First-principles data

crystal & symmetry & case & functional & result & expt. \\
\hline
CoVSi & Pnma, #62 & - & r2SCAN meta-GGA & density 6.41 g/cm³; energy above competing phases -32 meV/atom; cohesive energy 5.24 eV/atom; states at Fermi level 0.00 per eV per atom & - \\
BiIn & P4/nmm, #129 & - & r²SCAN+rVV10 & volume 30.5 Å³/atom & volume 29.88 Å³/atom (diffraction) \\
Sc₄MgN₄ & I4/mmm, #139 & spin-orbit: if heavy & r2SCAN meta-GGA & resistivity at 300 K of a square wire 8 nm wide in r2SCAN, with any correction for spin-orbit coupling 99.3 μΩ cm & - \\
V₃Bi₅O₁₅ & P1, #1 & - & r²SCAN+U & bulk modulus 59 GPa & - \\